Calculated properties

Crystal & Symmetry & Functional & Volume [Å3/atom] & observed \\
\hline
ScBa$_{2}$BiO$_{6}$ & P4/mmm & SevenNet-0 (machine-learned potential) & 15.5 & - \\
Si$_{3}$P$_{4}$ & P6$_{3}$ & PET-OMat-S (machine-learned potential) & 21.7 & - \\
Pd$_{5}$CdAs & P4/mmm & PBE & 16.6 & - \\
Mg2CdZn2Se5 & Imm2 & r²SCAN & 25.3 & - \\
CsMnI$_{3}$ & P6$_{3}$/mmc & PW91+U & 43.4 & volume 40.42 Å³/atom (diffraction) \\
Ca4Mn4P3 & Cmcm & PBE & 19.1 & - \\
zinc-blende GaSb & F-43m & PBE & 29.9 & - \\
SnS$_{2}$ & I-42d & r2SCAN+D3(BJ) & 27.1 & - \\